When AlH3 (Pnnm) is measured, the volume is 9.52 Å³/atom (293 K, diffraction). We ran PET-OMat-S+D3(BJ) (machine-learned potential) on AlH₃ (space group Pnnm) and found that its cell volume per atom is 9.3 Å³/atom.

In experiments on PtFe (P4/mmm), the volume is 13.80 Å³/atom (diffraction). When PtFe (space group R3̄m) is calculated with PET-OMat-S (machine-learned potential), the cell volume per atom is 14.1 Å³/atom.

We ran LDA on GeBi₂S₂Te₂ (space group R3m) and found that its cell volume per atom is 26.3 Å³/atom.

When ordered Cd₀.₅Zn₀.₅O (space group P3m1) is calculated with PBEsol, the cell volume per atom is 13.9 Å³/atom.

We ran PET-OMAD-S (machine-learned potential) on ordered Sn₀.₂₅Si₀.₂₅Ge₀.₅ (space group Pm) (-1% uniaxial strain along [001]) and found that its cell volume per atom is 24.4 Å³/atom.

We ran PBEsol on ordered LiBr₀.₅I₀.₅ (space group R3m) and found that its cell volume per atom is 28.4 Å³/atom.

We ran PBEsol on MoSb2 (space group Pnnm) (-0.8% biaxial strain in the (001) plane) and found that its cell volume per atom is 22.6 Å³/atom.

When ordered In₀.₂₅Ga₀.₂₅Al₀.₅As₀.₅Sb₀.₅ (space group Pm) (-1.2% biaxial strain in the (001) plane) is calculated with PBE, the cell volume per atom is 27.9 Å³/atom.

When ordered SnCdSe₁.₅Te₀.₅ (space group P4/mmm) is calculated with r2SCAN, the cell volume per atom is 26.4 Å³/atom.

We ran PBE on ordered Ge₀.₈₇₅Si₀.₁₂₅ (space group Pmm2) (-3% biaxial strain in the (100) plane) and found that its cell volume per atom is 22.6 Å³/atom.

When Ga₃N₂As (space group I4̄m2) is calculated with LDA, the cell volume per atom is 14.3 Å³/atom.

When Ba2ZrTiO6 (space group Fm-3m) is calculated with PET-OMAD-S (machine-learned potential), the cell volume per atom is 13.5 Å³/atom.

When Sn2Si3Ge5 (space group R3m) (-2.25% biaxial strain in the (11-20) plane) is calculated with GFN1-xTB (tight binding), the cell volume per atom is 24.4 Å³/atom.

When Mn6GaPdN2 (space group Fm-3m) is calculated with PET-OMat-S (machine-learned potential), the cell volume per atom is 12.1 Å³/atom.

We ran LDA on ordered Cd₀.₂₅Zn₀.₇₅S (space group P3m1) and found that its cell volume per atom is 20.0 Å³/atom.

When ordered Al₀.₄Ga₀.₆As (space group R3m) is calculated with GFN1-xTB (tight binding), the cell volume per atom is 23.1 Å³/atom.

When Ti2CN (space group Cm) is calculated with GFN1-xTB (tight binding), the cell volume per atom is 9.5 Å³/atom.

When AlBNP (space group P6̄m2) is calculated with PBE+D3(BJ), the cell volume per atom is 14.0 Å³/atom.

When Sr₄As₂O (space group I4/mmm) is calculated with MACE-MPA-0 (machine-learned potential), the cell volume per atom is 27.9 Å³/atom.

We ran LDA on GaB₂N₂As (space group P3m1) and found that its cell volume per atom is 10.1 Å³/atom.

We ran PBE+D3(BJ) on Sb3AsSe3 (space group R3m) (-2.4% uniaxial strain along [1-100]) and found that its cell volume per atom is 28.2 Å³/atom.

We ran PBEsol on Ag2NiSn (space group Fm-3m) (at 3 GPa) and found that its cell volume per atom is 15.9 Å³/atom.

In experiments on TaKO3 (Pm-3m), the volume is 12.69 Å³/atom (298 K, diffraction). We ran LDA on TaKO₃ (space group Pm3̄m) and found that its cell volume per atom is 12.4 Å³/atom.

When In₂Ni₃S₂ shandite (+1.5% uniaxial strain along [0001]) is calculated with PET-MAD-S 1.6 (machine-learned potential), the cell volume per atom is 16.3 Å³/atom.

When ScTaMn4 (space group P-6m2) (+1.6% biaxial strain in the (0001) plane) is calculated with PBEsol, the cell volume per atom is 13.1 Å³/atom.

Experimentally, unstrained Ni3Te2 (P21/m) has a volume of 17.41 Å³/atom (diffraction). We ran revPBE on Ni3Te2 (space group P21/m) (+1% biaxial strain in the (001) plane) and found that its cell volume per atom is 18.1 Å³/atom.

We ran LDA on In4Ga2P3Sb3 (space group Cm) (+0.8% biaxial strain in the (001) plane) and found that its cell volume per atom is 27.4 Å³/atom.

When ordered AlAs₀.₅P₀.₅ (space group P4̄m2) (-0.5% uniaxial strain along [110]) is calculated with GFN1-xTB (tight binding), the cell volume per atom is 21.4 Å³/atom.

In the lab, unstrained CuLaOSe (P4/nmm) shows a volume of 18.19 Å³/atom (diffraction). When CuLaOSe (space group P4/nmm) (+2% uniaxial strain along [100]) is calculated with PBEsol, the cell volume per atom is 17.6 Å³/atom.

When Mn₂K₄Cs₂O₅ (space group P4₂/mnm) is calculated with PBE+U, the cell volume per atom is 23.2 Å³/atom.

When ZrHf2TiS8 (space group C222) (+1% uniaxial strain along [001]) is calculated with LDA, the cell volume per atom is 20.7 Å³/atom.

When SnHfO₄ (space group I4₁md) is calculated with SevenNet-l3i5 (machine-learned potential), the cell volume per atom is 12.7 Å³/atom.